Calculated properties

BeS in P4/nmm was studied in rev-vdW-DF2, where its volume equals 15.8 Å³/atom.
Ga4NPSbAs in I-4 was studied in M06-SX, where its volume equals 19.6 Å³/atom.
Within rev-vdW-DF2, LuMgNO in P4/mmm is found to have a volume of 12.0 Å³/atom.
AlPbTe3 in P-31m was studied in rev-vdW-DF2, where its volume equals 32.8 Å³/atom.
BaNiO3 in P6_3mc (-1.5% [11-20] uniaxial strain) was studied in mBEEF, where its volume equals 13.4 Å³/atom. When unstrained BaNiO3 (P63mc) is measured, the volume is 13.20 Å³/atom (diffraction).
Within N12, BaNiIn in P6_3/mmc is found to have a volume of 27.6 Å³/atom.
1T-HfS2 in P-3m1 (at a pressure of 1 GPa) was studied in r²SCAN+D3(BJ), where its volume equals 21.6 Å³/atom.
Within vdW-DF2, HgMn3STe3 in Amm2 (remark: not the ground state) is found to have a volume of 33.0 Å³/atom.